Calculated properties

1. Pd3Pt in Cmmm: HISS computed energy gap 0.00 eV
2. N3Y2Zr in P-3m1: HSE12s computed energy gap 0.00 eV
3. w-BN in P63mc, +2.4% uniaxial strain along [1-100]: DFT (PBEsol) computed energy gap 4.93 eV [lab value: unstrained BN (phase not stated): band gap 5.8 eV (298 K)]
4. CsSeTeY in R3m: r2SCAN meta-GGA computed energy gap 1.71 eV
5. CaGe4Ir4Sr in Cmmm, +0.5% (001) biaxial strain: DFT (PBEsol) computed energy gap 0.00 eV
6. SrZrF6 (strontium hexafluorozirconate) in Fm-3m: B3LYP computed energy gap 9.53 eV
7. Ga4InN5 in I-4m2: evGW@r2SCAN computed energy gap 2.33 eV [lab value: Ga4InN5 (alloy, P63mc): band gap 2.66 eV (film, 45 nm, band-edge photoluminescence peak)]
8. Ge4Si in C2/m: r2SCAN meta-GGA computed energy gap 0.65 eV [lab value: Ge0.8Si0.2 (diamond, random alloy, Fd-3m): band gap 0.85 eV (300 K)]
9. Mo5Sc in C2/m, under 6 GPa pressure: HSE06 hybrid DFT computed energy gap 0.00 eV
10. CaWO4 in I41/a, -3% uniaxial strain along [001]: HSE06 hybrid DFT computed energy gap 5.80 eV
11. AlGa5InP7 in R3m: r2SCAN meta-GGA computed energy gap 1.56 eV
12. Pb6CdSe7 in I4/mmm, +1% biaxial strain in the (110) plane, other dimensions held: GW (G₀W₀@r2SCAN) (remark: doubtful: the step to a band edge, which was taken from another method's bands, may not hold here) computed energy gap 0.96 eV
13. Cu4MgZn in F-43m: HSE06 hybrid DFT computed energy gap 0.00 eV
14. BiInS6Sb2 in Imm2: WC (remark: doubtful: it relaxed to a cell whose proportions differ from the given one's by over 8%) computed energy gap 0.00 eV
15. HfNi2Si8Ti in P2/m: HSEsol+SOC computed energy gap 0.00 eV
16. Hf3ZrB2S2 in P3m1: HISS computed energy gap 0.00 eV